DFT results

r²SCAN predicts that Sr2CaF6 [Immm] has a bulk elastic modulus of 79 GPa.

r2SCAN+U predicts that CaV4O6 [P21/m] has a cell volume per atom of 10.5 Å³ per atom.

r2SCAN+U predicts that Al4V2O9 [P-3c1] has a crystallographic density D_x of 4.31 g/cc and a decomposition energy ΔE_d (compound minus competing phases) of 36 meV per atom.

r2SCAN+DMFT at 600 K, paramagnetic predicts that rutile-type nickelous fluoride has a largest DMFT instantaneous on-site magnetic moment (z component) of 1.95 μB, a largest long-time local moment (z component, paramagnetic DMFT) of 1.94 μB and an E_g (DMFT, paramagnetic) of 8.0 eV. In experiments on it, the band gap is 9.0 eV.

r2SCAN+U predicts that CaMnF5 [C2/c] has a largest atomic magnetic moment of 3.25 μB, a μ_0M_s of 0.00 T and a lowest energy among non-FM spin configurations, referenced to FM of -20 meV per magnetic atom.

r²SCAN gives NiRh2Te4 [C2/m] a net magnetization of 0.00 μB/atom.

r²SCAN predicts that Mg3ZnS4 [P-43m] has a modulus of elasticity in shear of 24 GPa and a Young's modulus E of 63 GPa.

r²SCAN gives hexagonal Laves phase MgCo2 a net magnetization of 1.07 μB/atom.

r2SCAN+rVV10 gives the (001) facet of Ba3Nb2O2(PO4)4 [P-1] a specific surface energy of 0.53 J/m^2.

HSE predicts that Sb4Te2S [R-3m] has a heat of formation of -0.10 eV/atom.

HSE predicts that BaAl2O4 [P6322] has a calculated energy gap of 5.64 eV. Measurements on BaAl2O4 (P63) find an optical gap of 6.5 eV (roughly, at 10 K, by ultraviolet excitation spectroscopy, on a powder).

RPBE against the same mixture relaxed again gives Ni2TiIn [Fm-3m] (compare: mixture) an E_RPBE(compound) − E_RPBE(competing-phase mixture) of 26 meV per atom.

HSE gives Ga2SiS [I-42d] a calculated energy gap of 2.12 eV.

HSE predicts that In4AsP3 [Amm2] has a calculated energy gap of 1.04 eV.

r²SCAN gives MnOs [Pmma] a cell volume per atom of 13.4 Å³ per atom.

HSE predicts that GeSeS [I212121] has a calculated energy gap of 2.88 eV.

r²SCAN predicts that Ba2Sc2O5 [Ima2] has a modulus of elasticity in shear of 51 GPa and a Young's modulus E of 131 GPa.

r2SCAN+U predicts that the (111) facet of murdochite-type Ni6MnO8 has a specific surface energy of 2.11 J/m^2.

r²SCAN predicts that Zr2TcRh [Fm-3m] has a heat of formation of -0.70 eV/atom.

r²SCAN gives the (010) surface of Th5Ni6 [Cmmm] (no spin) a specific surface energy of 0.96 J/m^2.

r²SCAN gives the (001) facet of Li2NiGe2 [P4/mbm] (ISPIN = 1) a workfunction of 2.34 eV.

r²SCAN gives YMn2GeSi [I4mm] a bulk elastic modulus of 91 GPa.

the RPA on formation and cohesion (on r2SCAN's orbitals) predicts that YPt2Si [Pnma] has a RPA cohesive energy of 6.16 eV/atom and a random-phase-approximation (RPA) formation energy of -1.185 eV/atom.

r²SCAN gives Cu2InAlSe2S2 [P1] a net magnetization of 0.00 μB/atom.